Computed values

formula & space group & method & result & experimental value \\
\hline
Hf$_{4}$Al$_{3}$ & #191 & r2SCAN & D$_{calc}$ 9.89 g cm⁻³; E$_{hull}$ (compound itself excluded from the hull) -45 meV atom⁻¹; atomisation energy per atom 5.62 eV atom⁻¹; D(E$_{F}$) 0.33 per eV per atom & density 9.844 g/cm³ (X-ray) \\
MgAl$_{2}$GeO$_{6}$ & #146 & r2SCAN & shear modulus G 135 GPa; Young's modulus 337 GPa & - \\
Li$_{2}$P$_{2}$S$_{6}$ & #12 & TASK & computed electronic band gap 2.61 eV & - \\
Ba8Sr4Au3 & P-3m1 & r2SCAN & D$_{calc}$ 4.14 g cm⁻³; atomisation energy per atom 2.57 eV atom⁻¹; D(E$_{F}$) 0.72 per eV per atom & - \\
AgV$_{2}$O$_{2}$F$_{5}$ & #139 & a learned potential, on a structure that the potential relaxed and DFT didn't & volume of the MLFF-optimized structure without DFT optimization 12.12 Å3/atom; MLFF formation energy E$_{form}$ of the MLFF-optimised structure without DFT re-optimisation -2.511 eV atom⁻¹; ΔE$_{MLIP}$ vs. competing phases (MLIP-relaxed, not DFT-relaxed) 10 meV atom⁻¹ & - \\
CsAu$_{2}$F$_{7}$ & #15 & r2SCAN & volume 18.0 Å3/atom & - \\
PaSe$_{2}$Cl & #11 & r2SCAN & D$_{calc}$ 6.18 g cm⁻³; E$_{hull}$ (compound itself excluded from the hull) 13 meV atom⁻¹; atomisation energy per atom 4.84 eV atom⁻¹ & - \\
Zr(OH)2S & P4mm & r²SCAN+rVV10 & magnetic moment per atom 0.00 μB per atom & - \\
NaZnAl$_{3}$As$_{4}$ & #215 & r2SCAN & magnetic moment per atom 0.00 μB per atom & - \\
Hf5GaSb3 & P63/mcm & PBE & D$_{calc}$ 11.80 g cm⁻³; atomisation energy per atom 5.29 eV atom⁻¹; D(E$_{F}$) 0.41 per eV per atom & density 12.398 g/cm³ (hexagonal, X-ray density) \\
MgAl$_{2}$S$_{4}$ & #7 & r²SCANh & volume 22.2 Å3/atom & MgAl2S4 (Pnma): volume 19.10 Å³/atom (diffraction) \\
Sr$_{4}$Rh$_{3}$ & #220 & r2SCAN & volume 26.9 Å3/atom & - \\
tavorite-type Fe(SO4)(OH) & C2/c & r²SCAN+U & maximum spin polarization of the current over all directions 0.0 %; largest altermagnetic band splitting 0.00 eV; average AM spin splitting 0.000 eV; energy gain of the most stable altermagnetic configuration over the lowest non-altermagnetic one -5.3 meV per magnetic atom & - \\
LiCa$_{2}$ReH$_{6}$ & #225 & r2SCAN & D$_{calc}$ 4.73 g cm⁻³; atomisation energy per atom 3.30 eV atom⁻¹ & - \\
Mg$_{3}$Pt$_{5}$O$_{12}$ & #71 & r2SCAN & volume 11.1 Å3/atom & - \\
SrMnGe & P4/nmm & PBE & volume 23.8 Å3/atom & volume 24.26 Å³/atom (diffraction) \\